formula	space group	case	functional	remark	result	expt.
AuCu2Zn	P4/mmm	-	HSE06	-	mean atomic volume 14.0 Å³ per atom	-
GaLiMoOs	F-43m	-	r2SCAN	-	mean atomic volume 13.7 Å³ per atom	-
Mn2N	Pnnm	-	PET-OMat-S (machine-learned potential)	-	mean atomic volume 9.8 Å³ per atom	-
AgAlMg2Se4	I-42m	-	r2SCAN	-	direction-averaged hole mass mh (harmonic mean) 1.620 m_0	-
CCa2O4	Pnma	-	r2SCAN	-	softest optical mode frequency at q = 0 (negative if unstable) 64.69 cm^-1; mean clamped-ion dielectric constant 2.978; orientationally averaged refractive index in the long-wavelength limit 1.726	-
Al2Cu3Mo3	P-4m2	-	PBEsol	-	N(E) within ~0.2 eV of EF 0.611 states/eV per atom	-
Nb3Ti4	R-3m	-	PBEsol	without LO-TO splitting	highest Γ-point phonon frequency 264 cm^-1	-
MoAlSi	P3212	-	N12	-	ΔHf -0.56 eV/atom	-
BaPt2BAs	I4mm	-	PBEsol	-	mean atomic volume 19.5 Å³ per atom	-
AuHfTi2	P4/mmm	-	PBEsol	-	mean atomic volume 17.7 Å³ per atom	-
ordered Al0.5In1.5O3	R3	-	LDA	-	mean clamped-ion dielectric constant 4.548; orientationally averaged refractive index in the long-wavelength limit 2.133; linear birefringence (e-ray index minus o-ray index) -0.056	-
Al3SiSr	I4mm	-	r2SCAN	-	ΔHf -0.26 eV/atom	-
ScInSb2S6	R3m	-3% biaxial strain in the (0001) plane	HSE06	-	calculated E_gap 0.80 eV	-
Li3Se4Ta	P-43m	-	DD-RSH-CAM	-	calculated E_gap 4.78 eV	-
C3Nb3W	R3m	-	MS0	-	N(E) within ~0.2 eV of EF 0.357 states/eV per atom	-
Ag2MgSe4Ti	I-4	[110], [001] shear strain component = +1.5%	r2SCAN	-	calculated E_gap 1.35 eV	-
Mo3S2SeTe3	Cm	-	PET-OMAD-S+D3(BJ) (machine-learned potential)	-	ΔHf -0.59 eV/atom	-
As5BGa4	I-4m2	uniaxially strained by -1% along [100]	PBEsol	-	strain energy per atom 0.839 meV per atom; axial stress under uniaxial loading (tensile positive) -1.311 GPa	-
Re3Ta	P2/m	-	PBEsol	-	VRH Poisson's ratio 0.332; vL (polycrystal) 5.024 km s⁻¹; speed of sound (shear waves, polycrystal) 2.519 km s⁻¹; Debye temperature derived from elastic moduli 339.1 K	-
ordered Mg0.6Zn0.4Te	I-4m2	-	r2SCAN	-	softest optical mode frequency at q = 0 (negative if unstable) 35.32 cm^-1	-
AgRhW2	Pmm2	-	HSE06	-	N(E) within ~0.2 eV of EF 0.486 states/eV per atom; average Fermi velocity 5.333 10⁵ m/s; Hill shear modulus 98.17 GPa; VRH Young's modulus 262.2 GPa; VRH Poisson's ratio 0.336; vL (polycrystal) 5.008 km s⁻¹	-
Ag2AuBaMg	Imm2	-	PBEsol	-	ρ 7.984 g/cm³; average nearest-neighbor distance 2.889 Å; lattice parameter along the a axis 4.239 Å; length of lattice vector b 4.424 Å; cell length c 12.74 Å; avg. NN distance at the Au site (5 neighbors) 2.803 Å	-
Al2Fe3Mo	P3m1	-	PBEsol	-	formation energy referenced to the P-3m1 phases of Fe2Al and Mo2Al 74.92 meV per atom; VRH Poisson's ratio 0.328; vL (polycrystal) 6.235 km s⁻¹; speed of sound (shear waves, polycrystal) 3.157 km s⁻¹; Debye temperature derived from elastic moduli 454.1 K	-
CaPdAgGa	R3m	-	PBEsol	-	elastic stiffness constant C13 31.95 GPa; elastic stiffness constant C33 52.58 GPa; elastic stiffness constant C44 21.20 GPa; directionally averaged bare plasma frequency 6.424 eV; in-plane Drude plasma frequency 7.212 eV; free-carrier plasma energy in the c direction 4.446 eV	-
Ga2Al3P4As	Imm2	+2.4% biaxial strain in the (010) plane, other dimensions held	HISS	-	calculated smallest direct gap 2.523 eV	-
InSbSeTe2	C2/m	-	HSE06+D3(BJ)	-	calculated E_gap 0.15 eV	-
ordered Cd0.25Hg0.5Zn0.25Te	P-4m2	(110)-plane biaxial strain: -2%	PET-OMat-S (machine-learned potential)	without LO-TO splitting	highest Γ-point phonon frequency 165 cm^-1	-
K2NaLiZn2S4	C222	-	PET-OMAD-S (machine-learned potential)	-	softest optical mode frequency at q = 0 (negative if unstable) 67.35 cm^-1	-
NiPtSi2	Pmc21	-	HSE06	-	mean atomic volume 13.3 Å³ per atom	-
ordered In0.5Al0.5P	I-42d	(001)-plane biaxial strain: +3%	HSE06	-	lattice parameter along the a axis 5.857 Å; cell length c 10.96 Å; ρ 3.599 g/cm³; average nearest-neighbor distance 2.441 Å; d_min(In–first shell) 2.576 Å; longest In–neighbour distance in the first coordination sphere 2.576 Å	-
AgFeO2	I-42d	-	PBEsol+DMFT	-	calculated E_gap 1.16 eV	AgFeO2 (3-layer polytype, R-3m): optical gap 1.82 eV (powder, diffuse reflectance)
AgAu2Mg2ZnZr2	P-4m2	-	r2SCAN	-	bulk resistivity at room temperature 21.9 μΩ-cm	-